First-principles data

Task: estimate the DFT (PBEsol) result for Y3N2 (R-3m).
Answer: theoretical energy band gap 0.00 eV

Task: estimate the DFT (PBEsol) result for WNiPd3 (Cm).
Answer: atomic volume 13.8 Å³ per atom

Task: estimate the r2SCAN meta-GGA result for GaAlSTeSe (P1, #1).
Answer: m_e* 0.50 m_e

Q: What does r2SCAN meta-GGA give for Ga5N2As2Sb (R3m, #160)?
A: The unit-cell edge length a is 3.754 Å, the c lattice constant is 46.64 Å, the theoretical density is 5.674 g/cm3 and the mean nearest-neighbour (NN) spacing is 2.200 Å.

Task: estimate the DFT-LDA result for RbKCu2Se2 (P-3m1).
Answer: atomic volume 23.5 Å³ per atom

Q: What does PET-OMat-S (machine-learned potential) give for Sc3AlN4 (Pm-3m) (+1.5% biaxial strain in the (001) plane)?
A: The elastic strain energy is 6.083 meV atom⁻¹ and the avg. in-plane stress (+ = tension) is 5.760 GPa.

Task: estimate the rVV10 result for orthorhombic Sb2Se3 (uniaxial [001] strain of +2%, laterally clamped) (remark: without LO-TO splitting).
Answer: top zone-centre optical mode 207 cm-1
Experimentally, Sb2Se3 (Pnma) has a highest zone-centre phonon of 213 cm⁻¹ (at 300 K, by Raman spectroscopy, on a single crystal).

Q: What does rVV10 give for Zn2SiGeSe6 (R3, #146)?
A: The E_f is -0.27 eV atom⁻¹.

Task: estimate the GLLB-SC result for B5N4As (I-4).
Answer: hole effective mass (harmonic mean over directions) 0.626 m_e

Task: estimate the mBEEF result for Pb2CdTeO6 (Fm-3m).
Answer: E_f -1.21 eV atom⁻¹

Task: estimate the RPA@r2SCAN result for Y2ZnAl (P4/mmm).
Answer: E_f -0.46 eV atom⁻¹

Q: What does DFT (PBEsol) give for Cs2KCuF6 (Fm-3m) (-2.4% biaxial strain in the (111) plane)?
A: The highest spin magnetic moment among all atomic sites is 1.122 Bohr magnetons, the elastic strain energy is 3.878 meV atom⁻¹ and the avg. in-plane stress (+ = tension) is -1.481 GPa.